Simulation summary

Formula & Space group & Case & Functional & Mean atomic volume [Å³/atom] & measured \\
\hline
BeZn₃Se₂STe & Cm & - & PBEsol & 21.4 & - \\
Hg₂CdZnO₄ & I4̄2m & - & PET-OMat-S (machine-learned potential) & 16.5 & - \\
InGaN2 & P3m1 & -2% uniaxial strain along [0001] & r2SCAN-L & 13.5 & - \\
ZnGeP2 & P-4m2 & - & PET-OMat-S (machine-learned potential) & 20.5 & ZnGeP2 (I-42d): volume = 20.05 Å³/atom (diffraction) \\
NaKSe & F-43m & - & HSE06 & 32.6 & NaKSe (Pnma): volume = 28.00 Å³/atom (diffraction) \\
TiSnTeSSe2 & P1 & - & r2SCAN & 31.6 & - \\
Y₂ScInO & P4/mmm & - & HSE06 & 20.4 & - \\
stannite-type Ag₂ZnGeS₄ & - & - & HSE06 & 21.8 & - \\